formula  symmetry  system  functional  remark  ω_max(Γ) [1/cm]  expt.
Cu2CdGeTe4  I-42m  -  MACE-MPA-0+D3(BJ) (machine-learned potential)  without LO-TO splitting  214  -
V2TiSiC4  P3m1  uniaxially strained by +2.25% along [0001]  MACE-MPA-0 (machine-learned potential)  without LO-TO splitting  578  -
Na2ThSb2  P-3m1  -  HSE06  without LO-TO splitting  177  -
Al2B3N5  Imm2  +1% (001) biaxial strain  r²SCAN  without LO-TO splitting  1060  -
BaMgAg2V2O8  P-3  -  HSE12s  without LO-TO splitting  938  -
AuBiOTe  Cmme  under 1.5 GPa  HSE06  without LO-TO splitting  384  -
FrAlTe2  P63/mmc  -  PBEsol  without LO-TO splitting  300  -
Cs2SeF2Cl4  I4/mmm  -  HSE06  without LO-TO splitting  473  -
SrAuZn2Sn  Imm2  -  PET-MAD-S 1.6 (machine-learned potential)  without LO-TO splitting  184  -
NiAs-type barium oxide  -  uniaxial [1-100] strain of +2.4%, laterally clamped  SG4  without LO-TO splitting  415  unstrained BaO (Fm-3m): highest zone-centre phonon = 146 cm⁻¹ (infrared TO mode)
ordered Ge0.75Si0.25O2  P2/m  -  r²SCAN  without LO-TO splitting  893  -
MgGe2Zn2O5  R3m  -  SevenNet-l3i5 (machine-learned potential)  without LO-TO splitting  546  -